First-principles data

| Compound | Symmetry | System | Theory | Remark | Result | experiment |
|---|---|---|---|---|---|---|
| TlNiInF6 | P312, No. 149 | - | LDA | - | magnetic moment 0.2 μB/atom | - |
| Na4AuH3 | Fmmm, No. 69 | - | LDA | doubtful: it includes the strain energy of another functional's geometry | formation energy -0.2 eV/atom | - |
| Co3Cu4 | R3m, No. 160 | - | r2SCAN | - | density of states within about 0.2 eV of the Fermi level 0.494 states/eV per atom; spin polarisation near the Fermi level -45.59 %; largest spin moment on one atom 1.921 μB | - |
| Li | I4/mmm | - | BLYP | - | volume 20 Å³/atom | Li (Im-3m): volume 21.61 Å³/atom (293 K, diffraction) |
| Ca3Al3Sn2VO14 | P321 | - | PET-OMAD-S+D3(BJ) (machine-learned potential) | - | volume 12 Å³/atom | - |
| SrY3Mg4 | P4/mmm, No. 123 | - | HSE06 | - | bulk modulus 36 GPa | - |
| HfPtNi4 | F-43m | - | PBEsol | - | volume 12 Å³/atom | - |
| HfZrO4 | P-4m2, No. 115 | ε_biax = +2.4% in the (001) plane | PBEsol | - | strain normal to the (001) plane -0.893 % | - |
| Sr2Sn2Bi | Cmmm, No. 65 | - | MACE-MPA-0 (machine-learned potential) | - | formation energy -0.6 eV/atom | - |
| C6H18SSi2 | C2/c, No. 15 | P = 4 GPa | EV93 | doubtful | hole mass (harmonic mean over directions) 3.882 m_e | - |
| CdZn4S3Se2 | I-4m2, No. 119 | - | PBEsol | - | elastic constant C13 58.88 GPa; elastic constant C33 94.47 GPa; elastic constant C44 36.67 GPa; Poisson's ratio (Hill average) 0.326; longitudinal speed of sound in a polycrystal 4.691 km/s; transverse speed of sound in a polycrystal 2.384 km/s | - |
| Ru3Ni2Co2 | R-3m | - | MACE-MPA-0 (machine-learned potential) | - | bulk modulus 233 GPa | - |